DFT results

PET-OMAD-S (machine-learned potential) run on Ga4P3Bi [R3m] (remark: without LO-TO splitting) finished: maximum zone-center phonon frequency (no LO-TO splitting) = 358 1/cm
PET-OMAD-S (machine-learned potential) run on NbW3 intermetallic [P4/mmm] (remark: without LO-TO splitting) finished: maximum zone-center phonon frequency (no LO-TO splitting) = 251 1/cm
DFT-HSE06 run on AgCdAlTe3 (silver cadmium aluminum telluride) [Cm] (remark: without LO-TO splitting) finished: maximum zone-center phonon frequency (no LO-TO splitting) = 332 1/cm
DFT (LDA) run on Ca2HgO2Cl2 [C2/m] (remark: without LO-TO splitting) finished: maximum zone-center phonon frequency (no LO-TO splitting) = 594 1/cm
PET-OMAD-S (machine-learned potential) run on aluminum niobate (AlNbO4) [P2_12_12] (remark: without LO-TO splitting) finished: maximum zone-center phonon frequency (no LO-TO splitting) = 808 1/cm
DFT-r2SCAN run on YRu2Ga2C (yttrium ruthenium gallium carbide) [P4/mmm] (remark: doubtful; without LO-TO splitting) finished: maximum zone-center phonon frequency (no LO-TO splitting) = 490 1/cm
DFT-r2SCAN run on Ta2Ti2GeSi [P4mm], shear strain of +1.5% between the [110] and [001] directions (remark: without LO-TO splitting) finished: maximum zone-center phonon frequency (no LO-TO splitting) = 420 1/cm
DFT-HSE06 run on InTaO4 [Cmmm] (remark: without LO-TO splitting) finished: maximum zone-center phonon frequency (no LO-TO splitting) = 822 1/cm; vs experimental value: InTaO4 (P2/c): highest zone-centre phonon = 829 cm⁻¹ (powder, Raman scattering)
DFT-r2SCAN run on MgAg2GeS4 [I-42m] (remark: without LO-TO splitting) finished: maximum zone-center phonon frequency (no LO-TO splitting) = 371 1/cm
PET-MAD-S 1.6 (machine-learned potential) run on SnCdS2 (tin cadmium sulfide) [P-3m1] (remark: without LO-TO splitting) finished: maximum zone-center phonon frequency (no LO-TO splitting) = 239 1/cm
DFT-r2SCAN run on Ba3Mg2Cu2P4 (barium magnesium copper phosphide) [P-3m1] (remark: without LO-TO splitting) finished: maximum zone-center phonon frequency (no LO-TO splitting) = 346 1/cm
DFT-PBEsol run on AgCNS [R3m] (remark: without LO-TO splitting) finished: maximum zone-center phonon frequency (no LO-TO splitting) = 2192 1/cm; vs experimental value: AgCNS (C2/c): highest zone-centre phonon = 2150 cm⁻¹ (powder, Raman)
PET-OMat-S (machine-learned potential) run on MgCd7S8 (magnesium cadmium sulfide) [P3m1] (remark: without LO-TO splitting) finished: maximum zone-center phonon frequency (no LO-TO splitting) = 317 1/cm
DFT-r2SCAN run on BaSrBi10 intermetallic [C2/m], shear strain of +2.25% between the [010] and [100] directions (remark: doubtful: it relaxed to a cell whose proportions differ from the given one's by over 8%; without LO-TO splitting) finished: maximum zone-center phonon frequency (no LO-TO splitting) = 129 1/cm
DFT-r2SCAN run on Sn4PbGeSi2 [Cm] (remark: without LO-TO splitting) finished: maximum zone-center phonon frequency (no LO-TO splitting) = 367 1/cm
DFT-PBEsol run on InAl2P2Sb [P3m1] (remark: without LO-TO splitting) finished: maximum zone-center phonon frequency (no LO-TO splitting) = 403 1/cm